At the PBEsol level, K2VNbO6 (space group Pm) shows an atomic volume of 13.8 A^3/atom. According to MACE-MPA-0 (machine-learned potential), GaAlBSb3 (space group C2221) has an atomic volume of 25.6 A^3/atom. In experiments on Pt (Fm-3m), the volume is 15.08 Å³/atom (diffraction). At the GFN1-xTB (tight binding) level, Pt shows an atomic volume of 17.3 A^3/atom. At the PBEsol level, Pb3GeTe4 (space group P4/mmm, No. 123) shows an atomic volume of 31.6 A^3/atom. At the SevenNet-0 (machine-learned potential) level, InScO3 (space group C2/m, No. 12) (external pressure of 10 GPa) shows an atomic volume of 12.2 A^3/atom. At the LDA level, AlBCS (space group P3m1, No. 156) shows an atomic volume of 11.5 A^3/atom. According to PBE, AuBO2 (space group R-3m, No. 166) has an atomic volume of 9.7 A^3/atom. According to PBE, RbYAg8 (space group C2/m, No. 12) has an atomic volume of 23.4 A^3/atom. At the PBE level, Al3PBiSb (space group P3m1, No. 156) shows an atomic volume of 27.8 A^3/atom. Experimentally, unstrained LiNbO3 (R3c) has a volume of 10.62 Å³/atom (293 K, diffraction). At the PBEsol level, ferroelectric LiNbO3 (space group R3c) (-1% uniaxial strain along [1-100]) shows an atomic volume of 10.5 A^3/atom. Measurements on HfO2 (P21/c) at ambient pressure find a volume of 11.53 Å³/atom (diffraction). At the PBEsol level, monoclinic HfO2 (space group P21/c, No. 14) (external pressure of 7.5 GPa) shows an atomic volume of 10.8 A^3/atom. According to PBE+D3(BJ), Hf3S4Se2 (space group Cm, No. 8) ((010) biaxial strain, ε = -1%) has an atomic volume of 22.1 A^3/atom. According to PW91, Mg2Zn4SSe5 (space group P3m1, No. 156) has an atomic volume of 24.0 A^3/atom. According to PBE+D3(BJ), Ga2NAs (space group R3m) has an atomic volume of 17.0 A^3/atom. When Ge (Fd-3m) is measured, the volume is 22.64 Å³/atom (298 K, diffraction). According to r2SCAN, diamond-cubic Ge (space group Fd-3m) has an atomic volume of 22.8 A^3/atom. At the vdW-DF level, ordered Sn0.2Si0.3Ge0.5 (space group I-4m2, No. 119) shows an atomic volume of 26.7 A^3/atom. At the GFN1-xTB (tight binding) level, Co4NiSi10 (space group Immm, No. 71) (external pressure of 8 GPa) shows an atomic volume of 13.2 A^3/atom. According to PBE, CoPd (space group P4/mmm, No. 123) (AFM, alternating (100) planes) has an atomic volume of 13.4 A^3/atom. According to PBEsol, Ce3Tl (space group Pm-3m, No. 221) has an atomic volume of 26.1 A^3/atom. At the PET-OMAD-S (machine-learned potential) level, Cd3GaN (space group Pm-3m, No. 221) shows an atomic volume of 18.7 A^3/atom. At the PET-MAD-S 1.6 (machine-learned potential) level, GaAlAsSb (space group R3m) (+3% biaxial strain in the (0001) plane) shows an atomic volume of 27.0 A^3/atom. According to PW91, ordered ZnS0.25Se0.75 (space group R3m, No. 160) has an atomic volume of 23.1 A^3/atom. According to PBE, SbAlP2 (space group R3m, No. 160) has an atomic volume of 26.8 A^3/atom. At the PET-OMat-S (machine-learned potential) level, In3P2As (space group C222, No. 21) shows an atomic volume of 27.5 A^3/atom. When Si (Ia-3) is measured, the volume is 18.26 Å³/atom (diffraction). According to PET-MAD-S 1.6 (machine-learned potential), Si (space group Ia-3) has an atomic volume of 18.4 A^3/atom. According to BLYP+D3, MgHg5S6 (space group P3m1, No. 156) has an atomic volume of 25.8 A^3/atom. At the GFN1-xTB (tight binding) level, ordered Ge0.125Si0.875 (space group Cm, No. 8) (space group Cm before optimization) shows an atomic volume of 22.3 A^3/atom. At the PET-OMat-S (machine-learned potential) level, Pt2Co2SiGe3 (space group Pm) shows an atomic volume of 14.7 A^3/atom. At the PET-MAD-S 1.6+D3(BJ) (machine-learned potential) level, ordered In0.4Ga0.6N (space group C2, No. 5) shows an atomic volume of 12.8 A^3/atom. At the GFN1-xTB (tight binding) level, ordered Ga0.5Al0.5P (space group P-4m2, No. 115) (under uniaxial strain of -0.75% in the [001] direction) shows an atomic volume of 21.9 A^3/atom. In the lab, CdF2 (Fm-3m) shows a volume of 13.03 Å³/atom (diffraction). At the PET-OMat-S (machine-learned potential) level, fluorite CdF2 shows an atomic volume of 13.8 A^3/atom. At the revPBE level, TiSiO4 (space group C2, No. 5) (under uniaxial strain of +4.5% in the [001] direction) shows an atomic volume of 19.1 A^3/atom.